First-principles data

orthorhombic CaSnO3
functional: HSE06 hybrid DFT
calculated minimum direct energy gap: 4.29 eV

CsBeCl3 in Pm-3m, No. 221
functional: r2SCAN+rVV10
calculated minimum direct energy gap: 3.12 eV

LiScNiSn in F-43m
functional: r2SCAN+rVV10
calculated minimum direct energy gap: 1.01 eV

InSb2Se4Br in P3m1
functional: HSE06 hybrid DFT
calculated minimum direct energy gap: 0.90 eV
measured: InSb2Se4Br (C2/m): band gap 1.35 eV (UV-vis diffuse reflectance)

rock salt PbS
functional: HSE06 hybrid DFT
calculated minimum direct energy gap: 0.80 eV
calculated E_gap with SO coupling: 0.30 eV
measured: smallest direct gap 0.41 eV (rocksalt, 300 K), band gap 0.41 eV (powder, diffuse reflectance)

TlSeCl in P2, No. 3
functional: r2SCAN+rVV10
calculated minimum direct energy gap: 2.00 eV

SmBiV2O8 in I-4m2
functional: HSE06 hybrid DFT
remark: 4f levels left out
calculated minimum direct energy gap: 4.53 eV

NbTe4I in C2/m, No. 12
functional: HSE06 hybrid DFT
calculated minimum direct energy gap: 0.68 eV

TlCuO2 in Cmcm, No. 63
functional: HSE06 hybrid DFT
calculated minimum direct energy gap: 1.87 eV

RbN4Cl in P-4m2
functional: HSE06 hybrid DFT
calculated minimum direct energy gap: 5.20 eV

K2PtH4 in I4/mmm, No. 139, spin-unpolarized
functional: r2SCAN+rVV10
calculated minimum direct energy gap: 3.02 eV

SrI2 in Pnma, No. 62
functional: HSE06 hybrid DFT
calculated minimum direct energy gap: 4.47 eV